Calculated properties

## Sr<sub>2</sub>LuAsO<sub>6</sub> in Fm-3m, #225
MACE-MPA-0 (machine-learned potential) results
Poisson's ratio (Hill average): 0.252
longitudinal speed of sound in a polycrystal: 6.247 km/s
transverse speed of sound in a polycrystal: 3.598 km/s
elastic Debye temperature: 507.2 K

## Ni3Pb in Pm-3m
r2SCAN+SOC results
density of states within about 0.2 eV of the Fermi level: 0.697 states/eV per atom

## SrCa<sub>2</sub>Cd in P4mm, #99
PBEsol results
volume: 36.3 Å³ per atom

## InGa2PSb2 in P3m1
r2SCAN+SOC results
density of states within about 0.2 eV of the Fermi level: 0.067 states/eV per atom

## TiV<sub>2</sub>Rh<sub>9</sub> in P-3m1, #164
MACE-MPA-0 (machine-learned potential) results
bulk modulus: 249 GPa

## Ba2P in Fm-3m
r2SCAN results
volume: 37.7 Å³ per atom

## VCo<sub>3</sub>Ga<sub>2</sub> in P4/mmm, #123
SOGGA results
lowest optical phonon at the zone centre (negative if imaginary): 120.2 cm⁻¹

## Li<sub>5</sub>BrI<sub>4</sub> in I4/mmm, #139
PBEsol+D3(BJ) results
remark: doubtful
hole mass (harmonic mean over directions): 0.813 m_e

## BaSrSnO<sub>4</sub> in Cmcm, #63
TASK results
remark: doubtful
hole mass (harmonic mean over directions): 1.584 m_e

## TaPt<sub>6</sub>Al in P4/mmm, #123
TM results
volume: 15.0 Å³ per atom

## SiZr<sub>2</sub>TiO<sub>8</sub> in Cmm2, #35
r2SCAN results
hole mass (harmonic mean over directions): 2.340 m_e

## V6RhCo in Pm-3
r2SCAN results
density of states within about 0.2 eV of the Fermi level: 0.682 states/eV per atom

## VNb<sub>2</sub> in I4/mmm, #139, constrained to the VMo<sub>2</sub> lattice
r2SCAN results
lowest optical phonon at the zone centre (negative if imaginary): 191.6 cm⁻¹

## TiTaCd2 in P4/mmm
PBEsol results
lowest optical phonon at the zone centre (negative if imaginary): 88.96 cm⁻¹

## CsRb<sub>2</sub>KH<sub>4</sub> in Cmmm, #65
r2SCAN+D3(BJ)-ATM+SOC results
volume: 26.5 Å³ per atom

## CaGeO in P4/nmm, #129
r2SCAN results
density: 4.267 g/cm³
mean distance to the nearest neighbour: 2.449 Å
lattice constant a: 3.349 Å
lattice constant c: 8.930 Å
mean distance from the O site to its first shell of neighbours: 2.335 Å

## Ga2SeS in R3m
PBEsol on HSE06 bands + SOC results
hole mobility at 300 K (in the basal plane): 27.52 cm²/(V s)
hole mobility at 300 K (along c): 183.2 cm²/(V s)
hole mobility at 300 K (in the strained plane, on average): 27.52 cm²/(V s)
hole mobility at 300 K (normal to the strained plane): 183.2 cm²/(V s)

## MgSc2C in R-3m
MACE-MPA-0 (machine-learned potential) results
shear modulus (Hill average): 27.02 GPa
Young's modulus (Hill average): 68.87 GPa
elastic constant C11: 127.7 GPa
elastic constant C12: 37.83 GPa
elastic constant C13: 17.05 GPa
elastic constant C33: 78.26 GPa

## Fr<sub>4</sub>CuBr<sub>3</sub> in Cmmm, #65
HSE06 results
volume: 53.5 Å³ per atom

## Cs<sub>2</sub>Rb<sub>6</sub>Te<sub>3</sub>Se in Fmm2, #42
HSE06 results
energy of formation: -1.13 eV per atom

## Sr3ZnMg3Si2 in P-62m
r2SCAN results
volume: 26.1 Å³ per atom

## NaAg<sub>2</sub>InCl<sub>6</sub> in R3, #146
PBEsol results
lowest optical phonon at the zone centre (negative if imaginary): 39.41 cm⁻¹
mean electronic relative permittivity: 3.826
long-wavelength refractive index (mean over directions): 1.956

## F (fluorine) in R-3m, #166, pressurized to 4 GPa
r2SCAN+D3(BJ) results
remark: without LO-TO splitting
top optical phonon: 1035 cm⁻¹

## ZrGeO<sub>4</sub> (zirconium germanate) in Cmmm, #65
rigid-ion Morse (force field) results
volume: 11.1 Å³ per atom
measured: ZrGeO4 (I41/a): volume 10.41 Å³/atom (diffraction)

## MgLaCu<sub>2</sub> in Fm-3m, #225, (111)-plane biaxial strain: +1.2%
optB88-vdW results
remark: without LO-TO splitting
top optical phonon: 229 cm⁻¹

## LiHfRhPb in F-43m, #216
TM results
hole mass (harmonic mean over directions): 0.566 m_e

## cinnabar (HgS) in P3221
r2SCAN results
bulk modulus: 18 GPa
measured: bulk modulus 19.4 GPa (cinnabar, diamond-anvil powder XRD)

## BaSrCu<sub>2</sub> in P4/mmm, #123
HSE06 results
theoretical band gap: 0.00 eV

## Cd3Al3Sb3S2O in Cm
HSE06 results
volume: 25.6 Å³ per atom

## Au<sub>10</sub>ZnAg in C2/m, #12
r2SCAN+D3(BJ) results
volume: 16.9 Å³ per atom

## In<sub>3</sub>NP<sub>2</sub> in P6<sub>3</sub>mc, #186
r2SCAN results
volume: 22.2 Å³ per atom

## Ba3Cd3SbAs2H3 in R3, on the lattice of Ba3Mg3SbAs2H3
r2SCAN results
lowest optical phonon at the zone centre (negative if imaginary): 59.15 cm⁻¹
mean electronic relative permittivity: 9.562
long-wavelength refractive index (mean over directions): 3.092